DFT results

compound  space group  system  functional  remark  result  observed
HfZr3SnB2N2  P63mc  (10-12) surface  GGA-PBEsol  -  surface energy γ 2.23 J/m2  -
CsY₈Zr₂Co₂Ni₆Bi₈Te₄  Pm  -  r2SCAN+rVV10  -  V/N 26.5 Å^3/atom  -
HgMnTeO₆  P312  -  HSE06 hybrid DFT  -  theoretical energy gap 2.93 eV  -
Nb2S3  P-6m2  -  r2SCAN meta-GGA  -  density ρ 5.07 g/cm³; formation energy ΔE_cp relative to the most competing phases 120 meV atom⁻¹; E_coh 5.57 eV/atom; DOS at E_F 0.41 per eV per atom  Nb2S3 (phase not stated): density = 6 g/cm³ (x-ray)
Ga₇AlP₈  F-43m  -  r2SCAN+rVV10  -  V/N 20.1 Å^3/atom  -
NaCa₁₂Sn₄SbTe₁₈  P4mm  (210) surface plane  r2SCAN meta-GGA  -  surface energy γ 0.39 J/m2  -
K₂Br  P6₃/mmc  -  r2SCAN meta-GGA  -  formation enthalpy -1.25 eV/atom  -
Ac₂CdO₄  Pbca  -  r2SCAN meta-GGA  -  V/N 17.5 Å^3/atom  -
LaMn3Ti4O12  Im-3  -  r2SCAN+U  -  formation enthalpy -3.00 eV/atom  -
Chevrel-phase KMo₆S₈  -  (11-20) surface plane  RPBE  -  E_ads(H) from RPBE 0.11 eV  -
NiPt3Si4  P21/m  (012) surface  RPBE  -  E_ads(H) from RPBE -0.64 eV; E_ads(S) from RPBE -0.77 eV; DFT-RPBE ΔΔE_ads(H − S) 0.13 eV  -
Mn₃SnSb  C2/m  (001) surface plane  r2SCAN meta-GGA  -  surface energy γ 0.67 J/m2  -
La3CuSnSe7  P63  -  r2SCAN+rVV10  -  formation enthalpy -1.65 eV/atom  -
NbPtAl  Imma  (101) surface  r2SCAN meta-GGA  -  surface energy γ 2.30 J/m2  -
YFeNi4  Cmmm  interstitial H  r2SCAN meta-GGA  in a cell of 12 atoms  binding energy E_b of one inserted H atom 0.09 eV; partial atomic volume of a single added H atom 2.9 Å^3  -
Ga₄AsP₃  P-43m  -  HSE06 hybrid DFT  -  theoretical energy gap 1.93 eV  GaP0.75As0.25 (alloy, F-43m): band gap = 2.12 eV (300 K, indirect, single-crystal epitaxial film, optical measurement)
BaCuSi₂O₆  I4/mmm  -  r2SCAN meta-GGA  -  shear modulus μ 32 GPa; Young modulus 84 GPa  -
Zr13Nb3N16  Pm-3m  -  GGA-PBEsol  -  density ρ 7.59 g/cm³; formation energy ΔE_cp relative to the most competing phases 37 meV atom⁻¹; DOS at E_F 0.34 per eV per atom  -
Co₂Sn₁₃  P-1  -  r2SCAN meta-GGA  -  bulk modulus 54 GPa  -
K₂Nb₅O₉  P4/mmm  -  r2SCAN meta-GGA  -  shear modulus μ 109 GPa; Young modulus 276 GPa  -
Zr₄Si₄As₂SeS  Amm2  -  r2SCAN meta-GGA  -  formation enthalpy -0.94 eV/atom  -
Ba₂BiTaO₆  R-3  (0001) surface plane  r2SCAN meta-GGA  -  surface energy γ 0.70 J/m2  -
BaCdO₂  P3₁21  -  r2SCAN+U  -  V/N 19.6 Å^3/atom  BaCdO2 (Pnma): volume = 16.86 Å³/atom (diffraction)
Hf₆Mn₇Cd₈  P-1  -  r2SCAN meta-GGA  -  formation enthalpy -0.04 eV/atom  -